With LDA, we obtain for ZrFe₂Si₂(100) in I4/mmm, No. 139 (5.7 Å thick layer) (remark: doubtful) a work function φ of 4.86 eV.

Calculations on AlNbN₂(11-20) in P-3m1, No. 164 (5.8 Å thick layer) with LDA yield a work function φ of 3.92 eV.

With PBE+D3(BJ), we obtain for a 2D form of 3R-TaS₂ in R3m, No. 160 (3-layer) a work function φ of 5.96 eV. As measured, TaS2 (P63/mmc) has a work function of 5.6 eV.

With optB88-vdW, we obtain for Ti₆CN₅(010) in C2/m, No. 12 (13.6 Å thick layer) a work function φ of 2.98 eV.

Calculations on a (111) film of Pd (about 13 Å thick, with Au for the outermost Pd) with PBEsol yield a work function φ of 5.30 eV.

With PBE, we obtain for MoWGe₂Si₂(010) in Cmmm, No. 65 (12.1 Å thick layer) a work function φ of 4.29 eV.

Calculations on the (11-20) surface of PbGe3 in P3m1 (6.3 Å film) with PBEsol yield a work function φ of 4.78 eV.

With PBE, we obtain for SnCu₃(0001) in P6₃/mmc, No. 194 (4.2 Å thick layer) a work function φ of 4.45 eV.

With PBE, we obtain for a 2D form of RhTaTe₄ a work function φ of 4.48 eV.

With r²SCAN+rVV10, we obtain for FeNi(11-20) in P-6m2, No. 187 (6.2 Å thick layer) a work function φ of 4.21 eV.

Calculations on CuAuSb₂(10-10) in P-3m1, No. 164 (11.1 Å thick layer) with PBE yield a work function φ of 4.29 eV.

Calculations on MoZrTe₈(100) in P422, No. 89 (12.9 Å thick layer) with vdW-DF-C09 yield a work function φ of 4.89 eV.

With PBE, we obtain for the (010) surface of W2Mo in Fmmm (4.5 Å film) a work function φ of 4.51 eV.

Calculations on Bi substituting for Se in a sheet of SnPtS2Se2 (12.5% Bi) with PBEsol (remark: doubtful) yield a work function φ of 5.72 eV.

Calculations on a film, in (11-20) orientation, of Bi (~9 Å thick) with PBE+SOC yield a work function φ of 3.75 eV.

With LDA, we obtain for TiZrSi₂(010) in P2₁/m, No. 11 (7.3 Å thick layer) a work function φ of 3.96 eV.

Calculations on B2 AlCo(110) (6.0 Å thick layer) with r²SCAN yield a work function φ of 4.87 eV.

Calculations on Ti(11-20) in P6/mmm, No. 191 (9.0 Å thick layer) with PW91 yield a work function φ of 3.73 eV. In the lab, Ti (P63/mmc) shows a work function of 4.09 eV (mean of literature values).

With PBE, we obtain for Au(111) in Fm-3m, No. 225 (7.2 Å thick layer) a work function φ of 5.18 eV. When it is measured, the work function is 5.3 eV (single crystal, (111) face).

With PBE, we obtain for CrNaSe₂(11-20) in R-3m, No. 166 (5.7 Å thick layer) a work function φ of 4.08 eV.

Calculations on anti-CdI2-type Ta₂C(10-10) (10.7 Å thick layer) with PBEsol yield a work function φ of 3.71 eV.

With r²SCAN, we obtain for a sheet of NaBiAsBr in R3m (3 layers) (remark: doubtful) a work function φ of 3.34 eV.

Calculations on a (100) film of SnO2 (about 7 Å thick, with Se for the outermost O) with PBEsol yield a work function φ of 4.72 eV.

With PBE, we obtain for a film, in (110) orientation, of Al₂NiCo (t ≈ 10 Å, outermost Al atoms replaced with In) a work function φ of 4.09 eV.